NaGe₃SbTe₅ in Cm / r2SCAN+rVV10 / magnetic moment: 0.00 μB/atom
hexagonal diamond Si / r2SCAN+rVV10 / volume: 20.0 Å³/atom [experiment: Si (Fd-3m): volume = 20.02 Å³/atom (diffraction)]
MgSnAsP in I212121, interstitial H / r2SCAN+rVV10 / volume that one added H atom takes up: 17.5 Å³ / change of the cell's net moment with one H atom added: 0.00 μB
TiCu3Zn in Pnma / r²SCAN / mean surface energy of the equilibrium shape: 1.777 J/m² / share of the equilibrium shape on its main form of face: 18 % / flatness of the equilibrium shape: 1.09 / elongation of the equilibrium shape: 1.02 / sphericity of the equilibrium shape: 0.95 / formation energy of a 5 nm particle: 0.056 eV per atom
V₃MoO₆ in R32, neutral Mo-site vacancy (v_Mo), Mo-rich / r²SCAN / formation energy: 0.88 eV
Cs₂LiSbCl₆ in Fm-3m, (110) surface plane / r2SCAN+rVV10 / surface energy: 0.27 J/m2
LuNiGa₄ in Cmcm, (112) surface plane / RPBE / adsorption energy of whole CO2 in RPBE: -0.39 eV
Cu₂SnSe₂S in Cmc2₁ / HSE06 / computed least direct gap: 0.43 eV / computed band gap with spin-orbit coupling: 0.42 eV
HgZnS₂ in R3m / r²SCAN / electronic permittivity by r2SCAN: 7.16
Pt₂Ga₂Al in P-3m1, temperature: 1600 / PET-MAD, by classical dynamics at 300 K / linear thermal expansion at 300 K in dynamics under a universal potential: 12.6 10⁻⁶/K
Fe5Ga3 in Cmmm, (111) surface / r²SCAN / work function: 4.34 eV
AgGa₂PSe₂ in I-4m2, (001) surface plane / r2SCAN+rVV10 / ionization potential: 4.90 eV